| crystal | symmetry | system | method | result | experimental value |
|---|---|---|---|---|---|
| BFeNaO3 | C2/c | - | PBE+U | max. atomic spin moment m_s 3.750 Bohr magnetons | - |
| Eu-Ru-Ga compound Eu2Ru3Ga5 | Ibam | - | PBE+U | max. atomic spin moment m_s 6.690 Bohr magnetons | - |
| InFe3O6 | R3 | - | PW91+U | max. atomic spin moment m_s 4.305 Bohr magnetons | - |
| Sc2CrFeO6 (scandium chromium iron oxide) | R3 | - | RPBE | max. atomic spin moment m_s 3.834 Bohr magnetons | - |
| Ti3TaO8 (titanium tantalum oxide) | Immm | - | DFT (PBE) | max. atomic spin moment m_s 0.269 Bohr magnetons | - |
| VZrSe4 (vanadium zirconium selenide) | P-6m2 | - | vdW-DF2 | max. atomic spin moment m_s 1.173 Bohr magnetons | - |
| NaLiMn2O4 (sodium lithium manganese oxide) | Pmm2 | - | DFT (PBE) | max. atomic spin moment m_s 3.609 Bohr magnetons | - |
| TiHf2VO8 (titanium hafnium vanadium oxide) | P2 | keeping the TiHf2NbO8 lattice | RPBE | max. atomic spin moment m_s 0.981 Bohr magnetons | - |
| CuAlCr4S8 | F-43m | -0.75% biaxial strain in the (001) plane | DFT (PBEsol) | max. atomic spin moment m_s 3.031 Bohr magnetons | unstrained CuAlCr4S8 (F-43m): ordered moment 2.2 μB (for Cr, 2 K, powder neutron diffraction) |
| rutile FeF2 | P42/mnm | -1% biaxial strain in the (001) plane | DFT (PBEsol) | max. atomic spin moment m_s 3.440 Bohr magnetons | unstrained FeF2 (P42/mnm): ordered moment 4 μB (for Fe, 23 K) |
| GdAgS2 (gadolinium silver sulfide) | R3m | under biaxial strain of -1.2% in the (0001) plane | DFT (PBE) | max. atomic spin moment m_s 6.778 Bohr magnetons; energy relative to the unstrained structure 1.883 meV per atom; direction-averaged in-plane stress σ_ip (positive for tension) -0.913 GPa | - |
| KLaMn2O6 (potassium lanthanum manganese oxide) | P4/mmm | FM | DFT (PBE) | max. atomic spin moment m_s 2.839 Bohr magnetons | - |